Computed values

formula; symmetry; system; functional; remark; result; expt.
α-MgO₄S; -; +1.6% strain applied along the [010] axis; PET-OMat-S (machine-learned potential); -; "strain energy per atom 1.067 meV atom⁻¹; applied uniaxial stress (σ > 0 for tension) 1.843 GPa"; -
cubic double perovskite O₆Pb₂ScTa; -; -; PBE; -; "a 8.203 angstrom; ρ_calc 8.859 g/cm^3; average distance from each atom to its closest neighbor 2.190 angstrom"; a = 8.136 Å (powder X-ray diffraction)
Al₂GaIn₃Se₆; -; 2D sheet, ε = +2.25% along the shortest lattice translation, zero transverse strain; LDA; doubtful; IP 6.20 eV; -
CdHg2ZnS4; Cm; +3% shear strain between [010] and [100]; PET-MAD-S 1.6 (machine-learned potential); -; "strain energy per atom 0.913 meV atom⁻¹; shear stress component 0.400 GPa"; -
C₅GeSi₆; P31m, trigonal; -; LDA; -; formation enthalpy -0.02 eV atom⁻¹; -
half-Heusler PtSnTh; -; -; PBEsol; -; formation enthalpy -1.06 eV atom⁻¹; -
Nb₃S₄Se₂; -; 2D sheet; SevenNet-0 (machine-learned potential); -; formation enthalpy -0.96 eV atom⁻¹; -
As₂Ga₅PSb₂; Cm, monoclinic; -; MACE-MPA-0 (machine-learned potential); -; volume 25.3 Å³ per atom; -
BiLi₄Nb₂O₁₂Ta; R3, rhombohedral; +1.5% strain applied along the [0001] axis; SevenNet-l3i5 (machine-learned potential); -; volume 11.3 Å³ per atom; -
AlGaIn₂S₆; Cm, monoclinic; -; PBE+D3; -; harmonic average of the effective mass of holes over crystal directions 1.050 m_e; -
S₂Sc₂Se; I4̄m2, tetragonal; -; PBE; -; formation enthalpy -1.64 eV atom⁻¹; -
hexagonal SeZn; -; +1.5% (0001) biaxial strain; PBE+D3(BJ); -; "strain energy per atom 3.919 meV atom⁻¹; ⟨σ_∥⟩ (tension positive) 1.836 GPa"; -
GeO₄Zr; I4̄m2, tetragonal; -; MACE-MPA-0+D3(BJ) (machine-learned potential); -; "modulus of rigidity (Hill average) 53.58 GPa; Young's modulus (Voigt–Reuss–Hill average) 145.6 GPa; c11 268.5 GPa; c12 111.5 GPa; c13 135.1 GPa; c33 238.8 GPa"; -
CdSiBi2; P-4m2; -; PBE; without LO-TO splitting; ω_max(Γ) 211 cm-1; -
Al3Nb3N8; Pm; on the lattice of Al3V3N8; rev-vdW-DF2; -; computed lowest direct bandgap 2.056 eV; -
NTm; Fm3̄m, cubic; -; LDA; not the ground state; magnetic moment per atom 0.99 μ_B/atom; -
AsCd; P6₃/mmc, hexagonal; -; PBE; -; "ρ_calc 6.673 g/cm^3; average distance from each atom to its closest neighbor 2.867 angstrom; a 4.221 angstrom; c-axis lattice parameter 6.042 angstrom; closest interatomic contact involving cadmium 2.867 angstrom"; AsCd (orthorhombic, Pbca): density 6.63 g/cm³
tetragonal GeO₂; -; -; rigid-ion Morse (force field); -; relative total energy (Fd3̄m phase taken as zero) -57.83 meV atom⁻¹; -
Cl₂SSr₂; Ibam, orthorhombic; -; GLLB-SC; -; computed E_gap 6.60 eV; -
A15-type GeV₃; -; -; r2SCAN+rVV10; doubtful: it includes the strain energy of another functional's geometry; formation enthalpy -0.39 eV atom⁻¹; formation enthalpy -141.2 kJ/mol (cubic, 298 K)
Nb₂O₈RuV; Immm, orthorhombic; -1% (001) biaxial strain; PBEsol; doubtful; volume 10.7 Å³ per atom; -
MgO₂Zn; P3m1, trigonal; -1.2% (0001) biaxial strain; PBEsol; -; computed E_gap 1.25 eV; Mg0.5Zn0.5O (alloy): band gap 4.5 eV (film)
GeSi₆Sn; P4̄2m, tetragonal; at 2 GPa; SevenNet-0 (machine-learned potential); without LO-TO splitting; ω_max(Γ) 414 cm-1; -
Al5P3AsSb; R3m; -; PET-OMAD-S (machine-learned potential); -; volume 22.4 Å³ per atom; -
willemite-II N₄Si₃; -; at 20 GPa; PBEsol; -; computed lowest direct bandgap 4.310 eV; N4Si3 (cubic spinel, Fd-3m) at ambient pressure: band gap 4.8 eV (powder, soft X-ray absorption and emission spectroscopy)
Cd2PI; R3m; +1.5% biaxial strain in the (0001) plane; PBE+D3(BJ); -; computed lowest direct bandgap 0.244 eV; -
InAlO3; R3; -; SevenNet-l3i5 (machine-learned potential); -; "c44 52.83 GPa; Poisson's ratio (Hill) 0.278; longitudinal sound speed in the polycrystalline material 6.638 km/s; polycrystalline transverse sound velocity 3.683 km/s; elastic Debye temperature θ_D 539.8 K"; -
wurtzite CdSe; P6₃mc, hexagonal; -; PBE+D3; without LO-TO splitting; ω_max(Γ) 186 cm-1; -
TaPtSe4; P2/m; -; PET-OMat-S (machine-learned potential); doubtful: it includes the strain energy of another functional's geometry; formation enthalpy -0.46 eV atom⁻¹; -
B1 CdS; -; -; SevenNet-l3i5 (machine-learned potential); -; volume 20.9 Å³ per atom; CdS (F-43m): volume 24.81 Å³/atom (diffraction)
WZ AlAs; -; -; PET-OMat-S (machine-learned potential); -; "modulus of rigidity (Hill average) 40.38 GPa; Young's modulus (Voigt–Reuss–Hill average) 100.9 GPa; energy relative to zinc blende 2.68 meV atom⁻¹"; AlAs (F-43m): shear modulus 44 GPa, Young's modulus 116 GPa
AuIrLa₂Si₂; Imm2, orthorhombic; -3% strain applied along the [100] axis; PBEsol; -; "average DOS within approximately ±0.2 eV of the Fermi level 0.703 states/eV per atom; strain energy per atom 5.984 meV atom⁻¹; applied uniaxial stress (σ > 0 for tension) -2.978 GPa"; -